Calculated properties

r²SCAN run on orthorhombic YCu₂BiO₂Se₂ (Cmm2, orthorhombic), P = 10 GPa finished: volume = 15.3 Å³/atom
PBEsol run on tetragonal Ag₂MnGeS₄ (I-4, tetragonal), ↑↑↓ finished: largest spin moment on one atom = 4.075 μB, energy relative to the parallel start = -17.47 meV per Mn atom
LDA run on white tin (elemental tin) finished: volume = 26.7 Å³/atom [experimental value: volume = 27.06 Å³/atom (298 K, diffraction)]
MACE-MPA-0 (machine-learned potential) run on tetragonal LaPd₆As (P4/mmm, tetragonal) finished: bulk modulus = 131 GPa
PBEsol run on trigonal AuAgF₆ (P3, trigonal) finished: volume = 16.7 Å³/atom
r²SCAN run on TiGa2 (Cmmm), -1.2% uniaxial strain along [010] finished: lattice constant a = 3.864 Å, lattice constant b = 11.99 Å, lattice constant c = 3.971 Å, density = 6.760 g/cm³, mean distance to the nearest neighbour = 2.649 Å, shortest distance from Ti to its first shell of neighbours = 2.661 Å
r²SCAN run on tetragonal Ti₃Pd₅ (P4/mmm, tetragonal), -2.4% axial strain in the [100] direction finished: density of states within about 0.2 eV of the Fermi level = 0.660 states/eV per atom, energy relative to the unstrained cell = 1.622 meV/atom, uniaxial stress, positive in tension = -1.088 GPa
LDA run on Mg4SSe3 (Pmn21) finished: calculated smallest direct gap = 2.716 eV
PBEsol run on bcc wolfram finished: lattice constant a = 3.157 Å [experimental value: a = 3.165 Å (cubic, 293 K, asymmetric X-ray film method)]
HSE06 run on tetragonal Zn₂TeSO₈ (P-4m2, tetragonal) finished: density = 2.550 g/cm³, mean distance to the nearest neighbour = 1.667 Å, lattice constant a = 5.785 Å, lattice constant c = 8.140 Å, mean distance from the Zn site to its 4 nearest neighbours = 1.929 Å
AM05 run on LiFe3C (Pm-3m) (remark: doubtful: it includes the strain energy of another functional's geometry) finished: formation energy = 0.10 eV/atom
PET-OMAD-S+D3(BJ) (machine-learned potential) run on monoclinic In₂Ga₂SSe₃ (Pm, monoclinic), biaxially strained by -2.4% in the (001) plane finished: volume = 23.5 Å³/atom